{"formula": "trigonal Pt2HgPo3", "sg": "P-3m1", "xc": "vdW-DF3-opt2", "density [g/cm^3]": 12.57, "decomposition energy ΔE_d (compound minus competing phases) [meV per atom]": 13, "DOS at the Fermi level [per eV per atom]": 0.27}
{"formula": "monoclinic V5Se4", "sg": "C2/m", "xc": "r2SCAN", "net spin moment [μB/atom]": 0.00}
{"formula": "tetragonal Cd3MnTe4", "sg": "I-42m", "xc": "PBEsol+U, on the structure from r2SCAN", "electronic contribution to the dielectric constant": 8.26}
{"formula": "monoclinic Mg3Al14O24", "sg": "Cm", "xc": "HSE06, without spin-orbit coupling", "calculated energy gap of the photodiode's absorbing layer [eV]": 6.44}
{"formula": "triclinic La10Bi8O27", "sg": "P1", "xc": "r2SCAN", "net spin moment [μB/atom]": 0.00}
{"formula": "cubic Ni20Zn3B6", "sg": "Fm-3m", "xc": "r2SCAN", "calculated E_gap [eV]": 0.00}
{"formula": "orthorhombic BiMnS2Cl", "sg": "Pnma", "xc": "HSE06", "calculated smallest direct gap [eV]": 2.89, "calculated electronic band gap E_g with SOC included [eV]": 2.04}
{"formula": "orthorhombic Hf3BN2", "sg": "Immm", "xc": "the Boltzmann equation for a metal (r2SCAN, scaled by Ziman's formula, with PBEsol's spin-orbit correction)", "r2SCAN Ziman electron-phonon resistivity at 77 K, SOC-corrected where applicable [μΩ·cm]": 1.70}
{"formula": "rhombohedral Pb2TeSe(10-17) surface", "sg": "R-3m", "xc": "r2SCAN+rVV10", "surface energy γ [J/m2]": 0.44}
{"formula": "tetragonal Y2InGe2", "sg": "P4/mbm", "xc": "r2SCAN", "modulus of rigidity (G) [GPa]": 36, "Young's modulus E [GPa]": 92}
{"formula": "trigonal Bi2Mg4O9", "sg": "P-3c1", "xc": "r2SCAN", "modulus of rigidity (G) [GPa]": 77, "Young's modulus E [GPa]": 195}
{"formula": "orthorhombic MgZn2S3", "sg": "Cmc21", "xc": "r2SCAN's bands and phonons, by Fröhlich's formula", "Fröhlich α (electron or hole, whichever is larger) with r2SCAN phonons": 1.5}
{"formula": "HfIn", "sg": "P4/mmm", "xc": "r2SCAN, with independent particles", "optical constant k of the film at 365 nm": 2.61, "film RI at 365 nm": 2.88}
{"formula": "monoclinic Sc2SiTe4", "sg": "C2/m", "xc": "r2SCAN+rVV10", "net spin moment [μB/atom]": 0.00}
{"formula": "Hf6FeGa2", "sg": "P-62m", "xc": "r2SCAN, for the best-conducting or the mean polarisation", "remark": "above a zero of ε1 at 1.92 eV that is too damped to count", "ħω_p of the lowest plasmon (most conductive polarisation or polarisation average) [eV]": 18.72}
{"formula": "tetragonal CaCeV2O8", "sg": "I-4m2", "xc": "r2SCAN+rVV10", "E_f [eV atom⁻¹]": -3.12}
{"formula": "InAl2As3", "sg": "Cc", "xc": "r2SCANh", "static dielectric constant": 11.1}
{"formula": "rhombohedral Ge2Se3", "sg": "R-3m", "xc": "Boltzmann equation in r2SCAN+rVV10", "remark": "without scattering by electrons; metallic, and in good metals electrons carry most of the heat; the lattice part leaves out scattering by electrons, so may be too high", "lattice thermal conductivity anisotropy κ_max/κ_min at 300 K (dispersion-corrected r2SCAN)": 4.88, "lowest directional κ_L at 300 K (r2SCAN, phonon BTE) [W/mK]": 0.81, "directionally averaged lattice thermal conductivity κ_L at 300 K from the r2SCAN phonon BTE [W/mK]": 2.91}
{"formula": "α-MnMoO4", "sg": "C2/m", "observed": "volume 14.23 Å³/atom (diffraction)", "xc": "r2SCAN+U", "volume [A^3/atom]": 14.4}
{"formula": "ZrNb5C5", "sg": "C2/m", "xc": "r2SCAN, for the best-conducting or the mean polarisation", "remark": "above a zero of ε1 at 0.95 eV that is too damped to count", "ħω_p of the lowest plasmon (most conductive polarisation or polarisation average) [eV]": 22.41}
{"formula": "monoclinic Ag2Ga2TeS3", "sg": "C2", "xc": "r2SCAN", "net spin moment [μB/atom]": 0.00}
{"formula": "triclinic CaCu2V2O8", "sg": "P-1", "xc": "r2SCAN+U", "E_f [eV atom⁻¹]": -2.08}
{"formula": "orthorhombic BiTiNbO6", "sg": "Pna21", "xc": "HSE06", "calculated smallest direct gap [eV]": 3.71, "calculated electronic band gap E_g with SOC included [eV]": 3.57}
{"formula": "Y4SiTe3", "sg": "Cmmm", "xc": "r2SCAN", "imaginary part of the interband dielectric function averaged over 800–2500 nm": 6.1, "average 700–1350 nm optical absorption per particle volume for a small spherical nanoparticle in water [μm² per μm³]": 12.3, "average 400–700 nm optical absorption per particle volume for a small spherical nanoparticle in water [μm² per μm³]": 15.4}